crystal, symmetry, functional, V/N [Å³ per atom], expt.
Ta2Co6B, Fm-3m, r2SCAN, 11.1, -
K3Ta3O6(BO3)2, P-62m, r2SCAN, 13.1, volume 13.02 Å³/atom (diffraction)
Pa3Sb, Pm-3m, r2SCAN, 24.2, -
chalcopyrite AgGaS2, -, r²SCAN+rVV10, 21.2, volume 21.15 Å³/atom (diffraction)
As2S3, P2_1/c, HSE06+D3, 21.8, volume 23.14 Å³/atom (diffraction)
Sn2Sb2Te5, P-3m1, HSE06, 33.4, -
La3YO6, R-3, PBE0, 17.4, -
Sr2Ga2S5, Pbca, r2SCAN, 23.6, volume 23.40 Å³/atom (diffraction)
GaO, Imm2, r2SCAN, 15.3, -
K2Cd3GeAs4, Ibam, r2SCAN, 27.3, -
chalcopyrite CuGaTe2, -, r²SCANh, 27.2, -
Sc2ZnSi3, Fmmm, r2SCAN, 16.7, -
LaAl, Cmcm, r²SCAN+rVV10, 26.2, -
GdBiTe, P4/nmm, r2SCAN, 30.4, -
Ba3NbO6, P1, r2SCAN, 17.5, -
Zn2AuAlS4, I-42m, HSE06, 20.4, -
AgZn2InTe4, I-42m, HSE06, 31.5, -
Ag8Au3, C2/m, r2SCAN, 17.3, -
Zr3Sn4Sb2, C222, r2SCAN, 22.8, -
ordered ZnTe0.25Se0.75, I-42m, r²SCAN+rVV10, 23.8, -
BaAs8, P-1, r2SCAN, 26.9, -
Cd2ZnTe2Se, Cmc2_1, r2SCAN, 30.6, -
Ag2HgSnSe2S2, C2, r²SCAN+rVV10, 25.9, -
PrVO4, I4_1/amd, r2SCAN, 14.8, -
La2PI2, P-3m1, rev-vdW-DF2, 34.9, -
ZrRh2Cu, Fm-3m, r2SCAN, 15.0, -
LiV4O10, P2_1, r²SCAN+U, 12.5, -
Nd2HgO4, C2/m, r²SCAN+rVV10, 16.5, -
MgRh2S4, Fd-3m, r2SCAN, 18.5, -
Co24Pt5, I-43m, r2SCAN, 11.6, -
Sc3IrAl3Si2, P-62m, r2SCAN, 17.1, -
ThAsTe, P4/nmm, r2SCAN, 27.7, -